Formula	Space group	Case	Method	Calculated band gap [eV]	observed
TiCdInCl₆	P312	-	HSE	2.57	-
Al₄Au₃AgS₂Te₆	P1	-	HSE	2.02	-
Sc4ZrAg	P4/mmm	(110) surface, 9.0 Å film	HSE	0.00	-
MnK₂Cl₄Br₂	I4/mmm	-	vdW-DF2	0.85	-
CuNi	-	slab model of the (001) surface, ~12 Å thick	HSE	0.00	-
LuAlH4F2	I4/mmm	-	GGA-PBEsol	2.49	-
Ba2SrSi3O9	R-3m	-	HSE	5.82	-
Zr₂Lu₂O₇	C2/m	(110) slab, 10.9 Å thick film	HSE	5.00	-
Ga₂Pd₂ScLa	-	slab model of the (10-10) surface, ~12 Å thick, outermost Ga replaced by In	HISS	0.00	-
tetragonal magnesium fluoride	-	(101) slab, 12.8 Å thick film	HSE12	8.84	bulk MgF2 (P42/mnm): band gap = 12.4 eV (reflectance)
Al₂GaAs₃	P3m1	(11-20) slab, 4.0 Å thick film	HSE06@PBE	2.55	-
GaCoRhFe	F-43m	(110) slab, 6.2 Å thick film	HISS	0.00	-